| Crystal | Space group | Case | measured | Theory | Remark | Magnetic moment [μB/atom] |
|---|---|---|---|---|---|---|
| HgFe$_2$F$_6$ | P4$_2$/mnm | - | - | PBE+U | - | 0.0 |
| Cu$_3$Fe | P4/mmm | - | - | WC | - | 0.7 |
| TiCo3Al2 | P-3m1 | - | - | r2SCAN | - | 0.2 |
| CdMnO$_2$ | P4/mmm | - | - | PBE | not the ground state | 1.2 |
| Mn3GaN | Pm-3m | spins ferromagnetic | - | HSE06 | - | 1.8 |
| FeCo | R-3m | - | FeCo (Pm-3m): net moment = 2.42 μB/atom (at room temperature, by vibrating sample magnetometry, on an annealed powder) | r²SCAN+rVV10 | - | 2.2 |
| manganese silicon nitride (MnSiN$_2$) | Pna2$_1$ | +1% (010) biaxial strain | - | LAK | - | 0.0 |
| CeGd$_3$O$_4$ | Amm2 | pressure: 15 GPa | - | HSE06 | - | 3.2 |
| Ni$_2$Pt$_2$Co$_2$RuMn | P4/mmm | - | - | AM05 | - | 1.1 |
| BiNiO3 | R3c | spins ferromagnetic | - | r²SCAN0 | doubtful | 0.2 |
| MnTl$_2$F$_4$ | P4$_1$22 | - | - | PBE+U | - | 0.7 |
| SnNiLa$_2$O$_6$ | P2$_1$/c | +1.5% (001) biaxial strain | - | r2SCAN | - | 0.2 |
| SnGaMn$_6$ | P-6m2 | ferromagnetic | - | AM05 | - | 1.0 |
| Sn$_2$Al$_2$FeMn | P-4m2 | -3.6% (001) biaxial strain | - | PW91 | - | 0.4 |
| CoPtCu2 | Pmmm | on the lattice of CoPtNi2 | - | WC | - | 0.5 |
| MoMnBa$_2$O$_6$ | I4/mmm | - | - | r2SCAN | not the ground state | 0.5 |